Simulation summary

1. TiAlSi (titanium aluminum silicide) in No. 63: PBEsol+DMFT largest paramagnetic-state d-shell local moment at long times 0.118 μB, highest instantaneous on-site magnetic moment of the d electrons 1.634 μB, quasiparticle mass enhancement 1.128
2. Ta5Nb3AlGaGe2 in No. 1: r2SCAN meta-GGA mean atomic volume 16.9 Å^3/atom
3. Mg3La3Cu2AuZn3 in No. 44: r2SCAN meta-GGA formation energy from the elements -0.33 eV per atom
4. LaMnGa in P4/nmm: PBEsol+SOC (remark: not the ground state) net magnetization 0.82 Bohr magnetons per atom
5. tetragonal SiS2 in I-42d, +1.6% biaxial strain in the (001) plane: DFT (PBEsol) mean atomic volume 22.0 Å^3/atom; vs measured: unstrained SiS2 (I-42d): volume 21.34 Å³/atom (diffraction)
6. Mg-Y-Ni compound MgY2Ni in No. 65: r²SCAN+rVV10 mean atomic volume 23.3 Å^3/atom
7. SrCaZnAs2 (strontium calcium zinc arsenide) in No. 36, +0.8% biaxial strain parallel to (100): HSE06 hybrid DFT (remark: without LO-TO splitting) highest phonon wavenumber at q = 0 (without LO–TO splitting) 251 1/cm
8. BaCaAuAg in Amm2: DFT (PBEsol) softest optical mode frequency at q = 0 (negative if unstable) 52.12 1/cm, λep 0.306, electronic mean free path ℓ at 300 K 7.966 nm
9. YAlHfN2 (yttrium aluminum hafnium nitride) in No. 12: HSEsol theoretical band gap 0.00 eV
10. PtO2 (platinum oxide) in No. 166: optPBE-vdW (remark: without LO-TO splitting) highest phonon wavenumber at q = 0 (without LO–TO splitting) 547 1/cm; vs measured: PtO2 (α, P-3m1): highest zone-centre phonon 560 cm⁻¹ (Eg, highest of Raman-active modes only, Raman scattering)
11. SrSnSe2 (strontium tin selenide) in No. 166: PET-OMAD-S (machine-learned potential) bulk modulus 48 GPa
12. KCuS (potassium copper sulfide) in No. 63: DFT-LDA softest optical mode frequency at q = 0 (negative if unstable) 57.55 1/cm
13. Hf-Fe-Rh compound Hf3FeRh2 in No. 123: DFT-LDA theoretical band gap 0.00 eV
14. MgCu2In2S5 (magnesium copper indium sulfide) in No. 8: r2SCAN meta-GGA lattice parameter a 20.50 Å, cell length b 3.956 Å, unit cell dimension c 5.511 Å, calculated density 4.177 g/cc, mean nearest-neighbor separation 2.353 Å, ∠(a, c) of the conventional cell 105.5 degrees
15. Rb2NaCaF6 (rubidium sodium calcium fluoride) in No. 225, at a pressure of 9 GPa: DFT (PBEsol) mean atomic volume 14.6 Å^3/atom
16. γ′-Ni3Al in No. 221, +0.8% biaxial strain parallel to (001): optB86b-vdW+SOC density of states within about 0.2 eV of the Fermi energy 0.930 states/eV per atom, largest on-site spin moment 0.237 μB, maximum absolute local orbital moment 0.015 μB; vs measured: unstrained Ni3Al (cubic Cu3Au type (L1_2), Pm-3m): ordered moment 0.075 μB (for Ni, magnetisation)
17. galena (PbS) in No. 225: PET-OMAD-S (machine-learned potential) (remark: without LO-TO splitting) highest phonon wavenumber at q = 0 (without LO–TO splitting) 71 1/cm; vs measured: highest zone-centre phonon 65.04 cm⁻¹ (300 K, zone-centre TO phonon)
18. Zr-Re-Rh compound Zr2ReRh in No. 123, with the lattice vectors of Zr2FeRh: LAK theoretical band gap 0.00 eV
19. TiHfTaGe6 in P2, at 4.5 GPa: HSE06 hybrid DFT density of states within about 0.2 eV of the Fermi energy 0.231 states/eV per atom
20. Li3PSe4 in No. 31, at a pressure of 3 GPa: DFT (PBEsol) static dielectric constant ε0 7.5
21. SnPtS2Te2 in No. 10, -3.6% strain along the [100] axis, no transverse cell relaxation: MS-B86bl (remark: doubtful: the gap is so narrow that the bands may be crossed or inverted) theoretical band gap 0.05 eV
22. CdSnS3 (cadmium tin sulfide) in No. 62: PET-OMAD-S (machine-learned potential) bulk modulus 68 GPa
23. Mg-Pt-Ag compound Mg2PtAg in No. 123: DFT (PBEsol) softest optical mode frequency at q = 0 (negative if unstable) 84.00 1/cm, basal-plane resistivity due to electron-phonon scattering at 300 K 5.697 μΩ·cm, phonon contribution to the c-axis resistivity at 300 K 4.970 μΩ·cm, λep 0.246, electronic mean free path ℓ at 300 K 21.76 nm
24. Rb2YScSe4 (rubidium yttrium scandium selenide) in No. 10, uniaxial strain ∥ [001]: -1.2%: DD-r²SCANH theoretical smallest direct gap 3.144 eV